Simulation summary

GGA-PBEsol predicts that Bi2Pd2SrZr (space group R3m, #160) (uniaxial [1-100] strain of +0.5%) (remark: doubtful: the gap is so narrow that the bands may be crossed or inverted) has a computed min. direct gap of 0.170 eV.
GW (G₀W₀@PBE) gives cubic AlLaO3 (biaxially strained by +2.25% in the (001) plane) a computed min. direct gap of 4.506 eV. In experiments on unstrained AlLaO3 (perovskite, R-3c), the band gap is 5.6 eV.
HSE gives Se2Zr (space group P42/nmc, #137) a computed min. direct gap of 1.253 eV. As measured, Se2Zr (P-3m1) has a smallest direct gap of 1.61 eV.
HSE06@PBE predicts that cubic Br3CsPb has a computed min. direct gap of 1.949 eV.